Simulation summary

(11-20)-oriented SrLaCu<sub>2</sub>As<sub>2</sub> surface (P-3m1), 6.2 Å film / GGA-PBEsol / surface energy γ: 1.2 J/m²
TaNbMoAl<sub>9</sub> (Cm), neutral Nb-on-Al antisite defect (next to 8 Al, 2 Mo and 2 Ta), 36-atom cell / r²SCAN / electronic density of states near the Fermi level (within about 0.4 eV): 0.275 states/eV per atom / spin polarisation near the Fermi level: 1.20 % / net spin magnetisation per cell: 0.645 μB / maximum atom-resolved spin moment: 0.234 μB
(001)-oriented CoS<sub>2</sub>Cl<sub>2</sub> surface (C2/m), 7.0 Å film / GGA-PBEsol / work function: 5.8 eV
Cs<sub>2</sub>MnBr<sub>6</sub>, (111) surface slab, about 12 Å thick (on the ordered crystal's own axes), with Tl for the outermost Cs / LDA / magnetic moment per atom: 0.3 μ_B/atom
Pb4SnSe4Te (Cm), (010) surface, 4.3 Å film / LDA (remark: doubtful: it includes the strain energy of another functional's geometry) / surface energy γ: 0.4 J/m²
Ba<sub>2</sub>GaAsP (Pmmn) / GGA-PBEsol / formation energy: -0.9 eV per atom
MnCo<sub>2</sub>Sn (P4/mmm) / GGA-PBEsol / formation energy: 0.0 eV per atom [experimental value: MnCo2Sn (Fm-3m): formation enthalpy = -62.41 kJ/mol (powder, 298 K, high-temperature direct synthesis calorimetry)]
ordered TiVGe<sub>0.5</sub>Si<sub>0.5</sub> (P4mm), Nb at the vanadium position, 1 in 8 / r²SCAN / a: 3.569 angstrom / lattice constant c: 7.025 angstrom / average distance from the dopant site to its 8 nearest neighbors: 2.602 angstrom / relative variation of the volume per atom: 1.723 %
Nb<sub>6</sub>RuAu (Pm-3), Li at the Au position, 1 in 4 / rev-vdW-DF2 / electronic density of states near the Fermi level (within about 0.4 eV): 0.831 states/eV per atom
ordered In<sub>0.75</sub>Ga<sub>0.125</sub>Al<sub>0.125</sub>N (P3m1), neutral native N interstitial, 32-atom cell, from the pure elements / r²SCAN / E<sub>f</sub>: 3.7 eV
Mn3Ni2 (P4/mmm), (001) surface, 7.6 Å film / HSEsol / work function: 3.9 eV
Pd₂CeSi₂ (I4/mmm), (100) surface plane, d_slab = 6.2 Å / PBEsol+SOC / surface energy γ: 1.7 J/m²
(10-10)-oriented NiWP<sub>2</sub> surface (P6<sub>3</sub>/mmc), 5.7 Å film / HSEsol (remark: doubtful: it includes the strain energy of another functional's geometry) / surface energy γ: 2.1 J/m²
La<sub>5</sub>Sn<sub>3</sub>O (Fmmm) / LDA / electronic density of states near the Fermi level (within about 0.4 eV): 0.740 states/eV per atom
ordered Mg<sub>0.5</sub>Zn<sub>0.5</sub>O (Pmma), Hg at the Zn position (site 1 of 2), 1 in 8 / HSE / substitution energy E<sub>sub</sub>: 3.9 eV
PtAgCuAl3 (Pmm2) / AM05 / electronic density of states near the Fermi level (within about 0.4 eV): 0.394 states/eV per atom